Calculated properties

Task: estimate the r2SCAN+SOC result for a tetragonal YRh2Ga2(100) slab [P4/nmm] (4.2 Å thick layer).
Answer: work function 4.14 eV

Task: estimate the mBEEF result for a neutral vacancy on the Sb sublattice (V_Sb) in monoclinic SbSe [C2/m] (Sb-rich limit, 36-atom supercell) (remark: doubtful: it includes the strain energy of another functional's geometry).
Answer: defect formation energy 0.47 eV

Task: estimate the r2SCAN+D3(BJ) result for monoclinic BiSb3SeTe5 [Pm].
Answer: onset of strong absorption (10 per μm) 1.025 eV, reflectance at 589 nm 64.65 %, refractive index at 589 nm 5.669, extinction coefficient at 589 nm 4.436, refractive index at 193 nm 1.131 and extinction coefficient at 193 nm 1.188

Q: What does DFT (r2SCAN) give for tetragonal IrRh6Pd [P4/mmm]?
A: The density of states within about 0.4 eV of the Fermi level is 1.261 states/eV per atom.

Q: What does DFT (r2SCAN) give for the (100) surface of HfMoN2 [Pnma] (13.6 Å film)?
A: The work function is 4.44 eV.

Task: estimate the DFT (PBEsol) result for Hg substituting for Ga (Hg_Ga) (4-fold site) in orthorhombic Ca2TaIr4Ga3 [C222] (1-in-9 replacement) (remark: doubtful: it relaxed to a cell whose proportions differ from the given one's by over 8%).
Answer: density of states within about 0.4 eV of the Fermi level 0.510 states/eV per atom

Task: estimate the PET-OMat-S (machine-learned potential) result for Mg3VRh4 [R-3m].
Answer: volume 14.7 Å³/atom

Q: What does rev-vdW-DF2 give for a (100)-cut slab of Li5CuO4 (~10 Å thick, indexed on the ordered crystal's axes, outermost Li replaced by K)?
A: The ionization energy is 1.81 eV.

Q: What does BLYP give for the (110) surface of TiHfCN [P4/mmm] (11.0 Å film)?
A: The computed band gap is 0.00 eV.

Q: What does r2SCAN+SOC give for Ag substituting for Ti (Ag_Ti) (site 1 of 8) in monoclinic Ti2Ta [P2_1/m] (1-in-32 replacement) (remark: doubtful: it includes the strain energy of another functional's geometry)?
A: The substitution energy is 0.26 eV.

Q: What does DFT (r2SCAN) give for Cu substituting for Pb (Cu_Pb) (3-fold site) in tetragonal lead tetroxide [P4_2/mbc] (1-in-12 replacement)?
A: The net spin moment of the cell is 1 μB and the largest spin moment on one atom is 0.637 μB.

Task: estimate the hybrid DFT (HSE06) result for a neutral vacancy on the N sublattice (V_N) in orthorhombic LaHfNO2 [I2_12_12_1] (supercell size: 30 atoms) (remark: doubtful: the moment doesn't fit the electron count, so bands are partly filled on this k-mesh).
Answer: computed widest gap near the Fermi level 1.434 eV, computed gap between filled and empty levels 0.000 eV, net spin moment of the cell 0.503 μB and largest spin moment on one atom 0.110 μB
In the lab, undoped LaHfNO2 (Pnma) shows a band gap of 3.35 eV.